Zn₂SnGeO₆ (R3, rhombohedral), neutral Sn-on-Zn antisite (site 2 of 2), 40-atom cell, from the pure elements
functional: SevenNet-l3i5 (machine-learned potential)
energy of formation: 1.76 eV

hcp gold, substitutional In, 1 in 36
functional: DFT (PBE)
substitutional energy: -0.39 eV

beta-LiAl (Fd-3m), (110) surface, 20.2 Å film
functional: DFT (PBE)
E_surf: 0.72 J m⁻²

scandium aluminate(001) surface (C2/m, monoclinic), 12.8 Å film
functional: DFT (PBE)
computed bandgap: 3.89 eV

Gd-Ni compound GdNi₅ (P6/mmm, hexagonal)
functional: DFT (PBEsol)
ΔH_f: -0.31 eV atom⁻¹
experiment: formation enthalpy -165 kJ/mol (powder, direct synthesis calorimetry)

cesium iodide, (001)-oriented film, about 12 Å thick, with Ag for the outermost Cs
functional: HSE06@PBE
conduction band minimum below the vacuum level: 5.27 eV

ε-tantalum nitride (P6̄2m, hexagonal)
functional: DFT (PBE)
remark: doubtful: it includes the strain energy of another functional's geometry
ΔH_f: -1.17 eV atom⁻¹
experiment: TaN (phase not stated): formation enthalpy -58.2 kcal/mol, or -1.26 eV/atom (298 K)

calcium beryllium germanide CaBe₂Ge₂ (P4/nmm, tetragonal), neutral Ca monovacancy, 30-atom cell
functional: DFT (PBE)
mean outward relaxation of the nearest neighbours around the defect: -0.037 Å
max. displacement of host atoms: 0.072 Å

chalcopyrite AgAlSe2 (I-42d), (110) surface, 6.3 Å film
functional: DFT (LDA)
E_surf: 0.48 J m⁻²

mercury zinc telluride Hg₂ZnTe₃ (Imm2, orthorhombic), (010) surface, 20.6 Å film
functional: PET-OMat-S (machine-learned potential)
E_surf: 0.11 J m⁻²

titanium tungsten nitride TiWN (P3m1, trigonal), Mn-for-W substitution, 1 in 9
functional: vdW-DF-cx
DOS within ~0.4 eV of E_F: 0.466 states/eV per atom
spin polarization ratio near the Fermi energy: 2.60 %
total spin moment m_s of the cell: 1.349 μB
maximum local spin moment: 1.641 μB

HfZr2TiN4 (Pmm2), neutral Zr-on-Ti antisite, 32-atom cell, from the pure elements
functional: DFT (PBE)
energy of formation: -0.40 eV

niobium sulfide Nb₃S₄ (P6₃/m, hexagonal), neutral S monovacancy (6-fold site), 28-atom cell
functional: DFT (PBE)
remark: doubtful
DOS within ~0.4 eV of E_F: 0.417 states/eV per atom

Sr4PdPb (Pmn21), (100) surface, 5.3 Å film
functional: DFT (r2SCAN)
remark: doubtful: it includes the strain energy of another functional's geometry
E_surf: 0.35 J m⁻²

Ti-Fe-Co compound TiFeCo₂ (Fm3̄m, cubic)
functional: DFT (PBEsol)
remark: doubtful
DOS within ~0.4 eV of E_F: 1.016 states/eV per atom
spin polarization ratio near the Fermi energy: -24.39 %
modulus of rigidity (Hill average): 73.17 GPa
E_VRH: 195.1 GPa
ν_VRH: 0.333
longitudinal sound speed in the polycrystalline material: 6.113 km/s

Ag-Cd compound Ag₂Cd (Immm, orthorhombic), (001) surface, 13.5 Å film
functional: DFT (PBEsol)
remark: doubtful: it includes the strain energy of another functional's geometry
E_surf: 1.10 J m⁻²

scandium gallium nitride Sc₅GaN₆ (C2/m, monoclinic), Cd-for-Sc substitution (site 1 of 3), 1 in 10
functional: DFT (r2SCAN)
computed widest band gap in the vicinity of the Fermi level: 1.340 eV
computed electronic gap between occupied and empty levels: 0.000 eV

B3 aluminum phosphide, Cd-for-Al substitution, 1 in 16
functional: DFT (LDA)
remark: doubtful: it includes the strain energy of another functional's geometry
substitutional energy: 2.18 eV

magnesium zinc telluride MgZn₂Te₃ (P3m1, trigonal), (112̄0) surface, 6.5 Å film
functional: DFT (PBEsol)
conduction band minimum below the vacuum level: 3.68 eV

cesium rubidium cadmium bromide CsRbCd₂Br₆ (Fm3̄m, cubic)
functional: rev-vdW-DF2
bulk modulus: 28 GPa

NbWS₂Se₂, As-for-Se substitution (next to 2 Nb and 1 W) in a sheet, under +1.6% of biaxial strain in its plane, 25% As
functional: PBE+SOC
DOS within ~0.4 eV of E_F: 0.531 states/eV per atom

Si3C2Ge (P3m1)
functional: DFT (PBEsol)
c33: 366.1 GPa
c44: 22.58 GPa

lanthanum iridium silicide LaIrSi₃ (I4mm, tetragonal), (100) surface, 8.5 Å film
functional: DFT (PBEsol)
work function φ: 4.11 eV

Fe-Pt-Ni compound FePtNi (P3m1, trigonal), (112̄0) surface, 4.0 Å film
functional: DFT (PBEsol)
E_surf: 2.37 J m⁻²

lanthanum monoxide (Fm3̄m, cubic)
functional: DFT (PBEsol)
lattice parameter a: 5.087 Å
theoretical density: 7.814 g/cm³
mean NN distance: 2.544 Å
separation of the closest pair of atoms: 2.544 Å
experiment: a = 5.144 Å (rock salt, phase prepared at high pressure)

RuNiGe2 (P21), (001) surface, 14.2 Å film
functional: DFT (r2SCAN)
E_surf: 1.98 J m⁻²

hafnium nitride Hf₄N₃ (I4/mmm, tetragonal)
functional: DFT (PBEsol)
DOS within ~0.4 eV of E_F: 0.430 states/eV per atom

niobium arsenide(100) surface (I4₁md, tetragonal), 6.9 Å film
functional: DFT (PBEsol)
mean NN distance: 2.541 Å
distance between the top and bottom atomic planes of the slab: 5.561 Å
separation of the closest pair of atoms: 2.466 Å

In₂HfSiO₇ (Cm, monoclinic)
functional: DFT (PBE)
computed bandgap: 2.64 eV

ordered Sn₀.₅Si₀.₅O₂ (C222₁, orthorhombic)
functional: HSE06@PBE
computed bandgap: 4.82 eV

In2SeS (P-3m1), sheet, 3 layers
functional: DFT (r2SCAN)
remark: doubtful
conduction band minimum below the vacuum level: 4.53 eV

ordered MoS₀.₂₅Se₁.₇₅ (Cm, monoclinic), neutral Mo monovacancy (site 4 of 4), 24-atom cell, from the pure elements
functional: DFT (LDA)
remark: doubtful: it includes the strain energy of another functional's geometry
energy of formation: 4.96 eV